Simulation summary

| crystal | symmetry | case | functional | result | measured |
|---|---|---|---|---|---|
| Ti$_7$N$_8$ | Fm$\bar{3}$m, no. 225 | - | r²SCAN | bulk modulus 268 GPa | - |
| rhombohedral yttrium oxyfluoride | - | - | r²SCAN | volume 13.1 Å³ per atom | volume = 13.10 Å³/atom (diffraction) |
| Nb$_2$N$_3$ | Pnma, no. 62 | - | LDA | bulk modulus 350 GPa | bulk modulus = 300 GPa (compression in a diamond anvil cell) |
| orthorhombic indium molybdate | - | - | HSE06 | calculated band gap 5.50 eV | - |
| SnSi$_{20}$As$_{24}$ | C2/m, no. 12 | - | r2SCAN+rVV10 | formation energy -0.07 eV per atom | - |
| BeAl$_2$SiO$_6$ | P2$_1$/c, no. 14 | (100) surface plane | r²SCAN | surface energy 1.33 J/m² | - |
| HgBe$_4$Te$_5$ | C222, no. 21 | (051) surface plane | r2SCAN+rVV10 | ionization potential 5.45 eV | - |
| Ca2CuO2Br2 | P4/mnc | - | r2SCAN+U+rVV10 | largest atomic moment 0.59 μB; magnetisation 0.00 T; lead of parallel spins over the best other order -182 meV per magnetic atom | - |
| K$_2$CuNbO$_3$Te | P4/nmm, no. 129 | - | HSE06 | calculated band gap 0.00 eV | - |
| BeZnP$_4$ | P2$_1$/c, no. 14 | - | r²SCAN | volume 17.8 Å³ per atom | - |
| CsCu$_3$Ge$_4$Si$_3$S$_{12}$ | P$\bar{4}$3n, no. 218 | - | r2SCAN+rVV10 | net magnetic moment 0.00 μB per atom | - |
| Li$_4$Sr$_4$Sb$_3$As | Pmn2$_1$, no. 31 | (101) surface plane | r2SCAN+rVV10 | surface energy 0.76 J/m² | - |